Calculated properties

formula & symmetry & theory & result & expt. \\
\hline
alpha-cristobalite SiO2 & P41212 & DFT (PBE) & single-crystal elastic constant C33 44.48 GPa; single-crystal elastic constant C44 72.40 GPa & C33 42.4 GPa (single crystal, Brillouin scattering), C44 67.2 GPa (Brillouin scattering) \\
Sc2LaAlO6 & R3 & r2SCAN meta-GGA & single-crystal elastic constant C33 255.8 GPa; single-crystal elastic constant C44 61.31 GPa; ν (Hill average) 0.314; polycrystalline P-wave velocity 7.385 km s⁻¹; shear sound speed (polycrystalline) 3.845 km s⁻¹; θD from the mean sound velocity 559.7 K & - \\